[DFT (r2SCAN)] Y4AsP3 (R-3m): formation energy = -1.9 eV/atom
[DFT (PBE)] hexagonal CaTaB₄ (P6/mmm, no. 191): shear modulus = 186.2 GPa, Young's modulus = 422 GPa
[DFT (r2SCAN)] rhombohedral MnPd₃O₈ (R3̄m, no. 166): shear modulus = 52 GPa, Young's modulus = 133 GPa
[DFT (PBE)] orthorhombic CoSiP (Pmn2₁, no. 31): density = 5.00 g/cm³, energy above competing phases = 119 meV/atom, cohesive energy = 4.76 eV/atom, states at Fermi level = 0.40 per eV per atom
[DFT (r2SCAN)] orthorhombic Y₂Co₃Ge₅ (Ibam, no. 72): magnetic moment = 0.1 μB/atom
[DFT (r2SCAN)] orthorhombic LaThAl₂ (Pmmn, no. 59): largest atomic moment = 0.17 μB, magnetisation = 0.03 T, size of the spin polarisation at Fermi level = 28 %, lead of parallel spins over the best other order = 10 meV per magnetic atom
[DFT (r2SCAN)] rhombohedral SrHfO₃ (R3̄c, no. 167): magnetic moment = 0.0 μB/atom
[DFT (PBE)] monoclinic NaAg₃Te₂ (P2₁, no. 4): formation energy = -0.3 eV/atom
[DFT (r2SCAN)] rhombohedral MnBeSb (R3m, no. 160): largest atomic moment = 3.93 μB, magnetisation = 0.00 T, size of the spin polarisation at Fermi level = 0.0 %, lead of parallel spins over the best other order = -42 meV per magnetic atom
[DFT (r2SCAN)] hexagonal NaSe (P6̄m2, no. 187): volume = 26 Å³/atom
[DFT (r2SCAN)] hexagonal La₂O₂S, spin polarisation off: volume = 20 Å³/atom [expt.: La2O2S (P-3m1): volume = 19.70 Å³/atom (diffraction)]
[r2SCAN+rVV10] BaHgSe2 (Pbcm): magnetic moment = 0.0 μB/atom